DFT results

compound; space group; measured; functional; cell volume per atom [Å³ per atom]
HfRhGa2; I4mm; -; r2SCAN meta-GGA; 16.2
ScAlN2; Pmc21; -; HSE06 hybrid DFT; 12.1
BaAu2F8; I-4, tetragonal; volume 16.55 Å³/atom (diffraction); r2SCAN meta-GGA; 16.4
Pd2SbTe; P-6m2; -; r2SCAN+rVV10; 21.0
tristrontium aluminate; I4/mmm, tetragonal; -; r2SCAN meta-GGA; 12.9
Sr2O(CN2); R-3m; -; r2SCAN+rVV10; 16.7
Ga7Al8BiSb16; P1; -; HSEsol; 29.1
Y5Ni2; C2/c, monoclinic; -; DFT (PBEsol); 24.4